DFT results

## LuNbO4 in P2/c
r²SCAN results
volume per atom: 11.8 Å³/atom

## Ce2YO3 in P-3m1
GGA-PBE results
volume per atom: 15.0 Å³/atom

## YScAl4N6 in Cm
PET-MAD-S 1.6 (machine-learned potential) results
volume per atom: 10.0 Å³/atom

## PtTe in P6_3/mmc
DFT-LDA results
remark: doubtful
DOS near E_F (about ±0.2 eV): 0.576 states/eV per atom
avg. Fermi velocity v_F: 6.038 10⁵ m/s

## CdCl2-type NiCl2 in R-3m, -4.5% biaxial strain in the (0001) plane, other dimensions held
r²SCAN results
net magnetic moment μ: 0.67 μ_B/atom

## Sb2RuFeO6 in R3
HSE results
remark: doubtful
net magnetic moment μ: 0.40 μ_B/atom

## ZrSe2 in P42/nmc
DFT-LDA results
mass density: 6.068 g cm⁻³
mean NN distance: 2.655 angstrom
unit cell dimension a: 4.559 angstrom
lattice parameter c: 6.560 angstrom
avg. NN distance at the Se site (2 neighbors): 2.655 angstrom
experimental value: ZrSe2 (hexagonal, P-3m1): density 5.48 g/cm³

## VTaO4 in P-4m2
r²SCAN results
largest local magnetic moment (spin contribution): 1.563 μ_B

## MgNi4PbSi2 in P-6m2
SevenNet-0 (machine-learned potential) results
remark: doubtful: it relaxed to a cell whose proportions differ from the given one's by over 8%
modulus of rigidity (Hill average): 29.28 GPa
Young's modulus E in the Hill approximation: 78.65 GPa
C11: 189.8 GPa
C12: 99.05 GPa
C13: 63.21 GPa
C33: 67.42 GPa

## tetragonal WSi2, -2.4% uniaxial strain along [110]
GGA-PBEsol results
DOS near E_F (about ±0.2 eV): 0.089 states/eV per atom
energy difference ΔE with respect to the unstrained lattice: 12.06 meV atom⁻¹
stress along the uniaxial loading direction (positive for tension): -12.26 GPa

## Ta3Al3C5 in P6_3/mmc, -1% uniaxial strain along [1-100]
GGA-PBEsol results
DOS near E_F (about ±0.4 eV): 0.255 states/eV per atom
energy difference ΔE with respect to the unstrained lattice: 1.403 meV atom⁻¹
stress along the uniaxial loading direction (positive for tension): -3.704 GPa

## NbSnSe2Te2 in P2/m
PBE+D3(BJ) results
unit cell dimension a: 6.118 angstrom
unit-cell parameter b: 3.674 angstrom
lattice parameter c: 7.057 angstrom
mass density: 6.540 g cm⁻³
mean NN distance: 2.686 angstrom
conventional unit cell angle β: 90.24 degrees

## HfGe3O8 in Immm
r²SCAN results
volume per atom: 10.2 Å³/atom

## Pt3Cd3Ge2 in Pmm2, on the lattice of Pt3Cd3In2
SCAN results
remark: doubtful
DOS near E_F (about ±0.2 eV): 0.460 states/eV per atom

## Co3Cu4 in R-3m, +3% biaxial strain in the (0001) plane, other dimensions held
PET-OMat-S (machine-learned potential) results
energy difference ΔE with respect to the unstrained lattice: 23.68 meV atom⁻¹
mean in-plane stress σ_∥ (positive = tensile): 10.40 GPa

## beta-FeB in Pnma, +2% biaxial strain in the (001) plane
GGA-PBE results
unit cell dimension a: 5.521 angstrom
unit-cell parameter b: 3.004 angstrom
lattice parameter c: 3.938 angstrom
mass density: 6.778 g cm⁻³
mean NN distance: 1.966 angstrom
distance from boron to the closest atom in its first coordination shell: 1.808 angstrom
experimental value: FeB (Pnma): a = 5.502, b = 2.948, c = 4.06 Å (300 K, diffraction, on the paper's own axes); unstrained FeB (Pnma): density 6.71 g/cm³ (X-ray density)

## ZrVW in Imma
PET-MAD-S 1.6 (machine-learned potential) results
volume per atom: 17.6 Å³/atom

## ScInO3 in R32, -3% biaxial strain in the (0001) plane
GGA-PBE results
energy difference ΔE with respect to the unstrained lattice: 23.26 meV atom⁻¹
mean in-plane stress σ_∥ (positive = tensile): -9.943 GPa

## CuZnSn4O10 in Amm2
r²SCAN results
enthalpy of formation: -1.62 eV atom⁻¹

## HfTa3Nb2N6 in P3m1
GGA-PBEsol results
mass density: 12.90 g cm⁻³
mean NN distance: 2.188 angstrom
unit cell dimension a: 3.115 angstrom
lattice parameter c: 15.18 angstrom
avg. NN distance at the Ta site (6 neighbors): 2.188 angstrom

## In3AlP2Sb2 in Amm2
PET-MAD-S 1.6 (machine-learned potential) results
enthalpy of formation: -0.28 eV atom⁻¹

## Co4HfZrSi4 in C2/m, -0.75% biaxial strain in the (100) plane
GGA-PBE results
DOS near E_F (about ±0.2 eV): 0.514 states/eV per atom
energy difference ΔE with respect to the unstrained lattice: 1.614 meV atom⁻¹
mean in-plane stress σ_∥ (positive = tensile): -2.654 GPa

## Nb2AsP in Cm
GGA-PBE results
remark: doubtful: it includes the strain energy of another functional's geometry
enthalpy of formation: -0.82 eV atom⁻¹

## Pb3ZrHf2O9 in Cmmm
GGA-PBEsol results
remark: doubtful
orientationally averaged effective hole mass (harmonic average): 0.484 m_e

## Sr2HfTiO6 in P4/mmm
MACE-MPA-0 (machine-learned potential) results
volume per atom: 13.2 Å³/atom

## Al3V3N8 in P-6
DFT-LDA results
remark: doubtful
DOS near E_F (about ±0.4 eV): 0.166 states/eV per atom

## Cd2SSe in P3m1
r²SCAN results
mass density: 5.133 g cm⁻³
mean NN distance: 2.577 angstrom

## Pb2HfSnO6 in I4mm, on the lattice of Pb2HfTiO6
PBEsol+U results
calculated band-gap energy: 2.38 eV

## Mg3Zn2O5 in R-3m, -3% biaxial strain in the (0001) plane
GGA-PBE results
ε_zz (z normal to the (0001) plane): 1.567 %

## WSTe in R3m
PET-OMAD-S (machine-learned potential) results
remark: doubtful: it includes the strain energy of another functional's geometry
enthalpy of formation: -0.42 eV atom⁻¹

## InGaAl2S6 in R3
HSE06@PBE results
calculated band-gap energy: 2.64 eV

## ScGaAl2N4 in Pm, +4.5% biaxial strain in the (010) plane
GGA-PBEsol results
effective mass of electrons: 0.29 m_e